Calculated properties

DFT (r2SCAN) predicts that MoAgLiO4 (I-4, no. 82) has a mean atomic volume of 16 Å³ per atom.
DFT (PBEsol) gives InI2 (Pnna, no. 52) a mean atomic volume of 41 Å³ per atom. As measured, it has a volume of 42.98 Å³/atom (diffraction).